DFT (PBEsol) gives Ge2 Pd5 Sr1 (Immm, #71) (+2.4% biaxial strain in the (001) plane) a mean atomic volume of 17.8 A^3/atom.

DFT (PBEsol) predicts that Br6 Cu1 Li3 (R3, #146) has a mean atomic volume of 22.2 A^3/atom.

PET-OMat-S (machine-learned potential) gives Cr2 Se2 Te2 Ti1 (Cm, #8) a mean atomic volume of 22.4 A^3/atom.

WC gives C40 WAl2 (at 6 GPa) a mean atomic volume of 14.7 A^3/atom.

N12 gives LaNi7O12 (Im-3) (remark: doubtful) a mean atomic volume of 9.2 A^3/atom.

SevenNet-l3i5 (machine-learned potential) predicts that Ca2FeO3Cl (P4/nmm) (+2% biaxial strain in the (001) plane) has a mean atomic volume of 15.2 A^3/atom. Experiment gives unstrained Ca2FeO3Cl (P4/nmm) a volume of 14.44 Å³/atom (diffraction).

r2SCAN meta-GGA predicts that Li1 O6 Ti2 Y1 (R3, #146) (+0.5% uniaxial strain along [11-20]) has a mean atomic volume of 10.9 A^3/atom.

DFT (PBEsol) gives Cu1 Ir3 Si4 Zr2 (P-4m2, #115) (+3% biaxial strain in the (001) plane) a mean atomic volume of 15.6 A^3/atom.

rev-vdW-DF2 gives As4 S3 Se2 (C2/c, #15) (-1.2% uniaxial strain along [100]) a mean atomic volume of 24.9 A^3/atom.

DFT (PBEsol) predicts that Sc4BiS3 (I4/mmm) has a mean atomic volume of 19.6 A^3/atom.

r2SCAN meta-GGA gives Al1 Co1 Ir1 Mn1 (P4/nmm, #129) (+2.4% uniaxial strain along [001]) a mean atomic volume of 13.0 A^3/atom.

r2SCAN meta-GGA gives Ga6AlAsSb6 (R3m) a mean atomic volume of 28.1 A^3/atom.

PET-MAD-S 1.6 (machine-learned potential) predicts that C1 Cu3 S4 (I-42m, #121) (-1% uniaxial strain along [001]) has a mean atomic volume of 15.3 A^3/atom.

DFT (PBEsol) gives Nb1 W6 (C2/m, #12) a mean atomic volume of 15.9 A^3/atom.

MACE-MPA-0 (machine-learned potential) gives In1 Mg2 Pt2 Zn1 (P-4m2, #115) (at 2 GPa) a mean atomic volume of 19.8 A^3/atom.

DFT-LDA predicts that bismuth trioxide (R3m, #160) has a mean atomic volume of 18.6 A^3/atom. Measurements on Bi2O3 (P-421c) find a volume of 16.91 Å³/atom (diffraction).

SevenNet-0 (machine-learned potential) predicts that Bi3 La5 (P6_3/mcm, #193) has a mean atomic volume of 34.6 A^3/atom.

SCAN gives NbNi2Al3 (P4/mmm) a mean atomic volume of 13.2 A^3/atom.

r2SCAN meta-GGA gives Al1 Ir6 Zr1 (P4/mmm, #123) a mean atomic volume of 14.8 A^3/atom.

DFT (PBEsol) gives Al1 Au6 La2 (P-3m1, #164) (+0.8% uniaxial strain along [0001]) a mean atomic volume of 21.0 A^3/atom.

DFT (PBEsol) gives Li9 N1 Te3 (Pm-3m, #221) a mean atomic volume of 16.9 A^3/atom.

PET-OMat-S (machine-learned potential) gives TlSe-type In0.5Ga0.5Se (+1.2% biaxial strain in the (001) plane) a mean atomic volume of 27.3 A^3/atom.

SevenNet-l3i5 (machine-learned potential) predicts that 6H-Ba4Ta2O9 (P6_3/m, #176) (-1.2% uniaxial strain along [1-100]) has a mean atomic volume of 18.3 A^3/atom. Experiment gives unstrained Ba4Ta2O9 (P63/m) a volume of 17.83 Å³/atom (diffraction).

DFT (PBEsol) predicts that Y3Ni2AgAl3 (P-62m) has a mean atomic volume of 18.7 A^3/atom.